Computed values

At the DFT-PBE level, a (10-11) surface slab of LaGa2 (approx. thickness 9 Å, Li instead of the outermost Ga) shows a computed band gap Eg of 0.00 eV. According to HSEsol, In6Ga6P9SbAs2 (#6) has a computed band gap Eg of 1.11 eV. At the AM05 level, the (010) surface of TiVSi4 (Amm2) (3.5 Å film) shows a computed band gap Eg of 0.00 eV. According to GLLB-SC, a (11-20) slab of WZ InP (6.3 Å slab) has a computed band gap Eg of 2.49 eV. Experiment gives InP (P63mc) a band gap of 1.42 eV (nanostructure, 300 K, photoluminescence). According to DFT (LDA), a (11-20) slab of wurtzite MgTe (11.4 Å slab) has a computed band gap Eg of 2.49 eV. Experimentally, bulk MgTe (β, wurtzite, P63mc) has a band gap of 3.49 eV (direct). According to GW (G₀W₀@PBE), Bi4SeS3I4 (#6) has a computed band gap Eg of 2.48 eV. At the HSE06@PBE level, a (010) slab of Na2ZnGeO4 (#20) (7.7 Å slab) shows a computed band gap Eg of 3.93 eV. According to r2SCAN+D3(BJ), the (11-20) surface of Sb2InP3 (P-6m2) (6.9 Å film) has a computed band gap Eg of 0.00 eV. At the revPBE+D3 level, a free-standing 2D crystal of ordered Sb2S1.5Te1.5 (#8) (2 ML) shows a computed band gap Eg of 0.36 eV. At the DFT-PBEsol level, Ga2SbBi (#122) shows a computed band gap Eg of 0.00 eV. According to RPBE+SOC, a free-standing 2D crystal of GeSe2 (#164) (1 layer thick) has a computed band gap Eg of 0.00 eV. As measured, bulk GeSe2 (amorphous) has an optical gap of 2.2 eV (optical absorption). According to PBE0@PBE, a (10-10) slab of wurtzite GaN (#186) (11.0 Å slab) has a computed band gap Eg of 3.53 eV. Experiment gives bulk GaN (P63mc) a band gap of 3.39 eV (bulk). At the HSE06@PBE level, CaMg3CdO5 (Imm2) shows a computed band gap Eg of 3.89 eV. According to DFT-PBEsol, a (11-20) slab of ordered ZnS0.75Te0.25 (#156) (7.8 Å slab) has a computed band gap Eg of 2.01 eV. At the LAK level, a (010) slab of Sr3P4 (#43) (12.9 Å slab) shows a computed band gap Eg of 1.28 eV. According to DFT (LDA), a (110) slab of bcc Sr (16.5 Å slab) has a computed band gap Eg of 0.00 eV. Experimentally, bulk Sr (Fm-3m) has a band gap of 0 eV (a metal, no gap). According to DFT (LDA), Rh2CoNiTi3Al (#38) has a computed band gap Eg of 0.00 eV. According to DFT-PBE, a (001) slab of Fe4B3 (#15) (7.5 Å slab) has a computed band gap Eg of 0.00 eV. At the PBE0@PBE level, a (100) slab of monoclinic Ga2O3 (17.9 Å slab) shows a computed band gap Eg of 4.73 eV. In the lab, bulk Ga2O3 (β, C2/m) shows an optical gap of 4.7 eV (single crystal, (100) face, UV transmission). At the AM05 level, a (010) slab of ordered HfTa0.5Nb0.5C2 (#12) (8.1 Å slab) shows a computed band gap Eg of 0.00 eV. At the r2SCAN+rVV10 level, a (100) slab of ordered PtGe0.5Si0.5 (#51) (7.4 Å slab) shows a computed band gap Eg of 0.00 eV. According to PBE0, AlGa3Sb4 (P-43m) has a computed band gap Eg of 1.61 eV. According to HSE06@PBE, ZrGeTe4 (Cmc21) has a computed band gap Eg of 0.92 eV. Measurements on it find a band gap of 0.5 eV (photoresponse onset). At the LDA (VWN) level, half-Heusler LuNiSb (F-43m) shows a computed band gap Eg of 0.20 eV.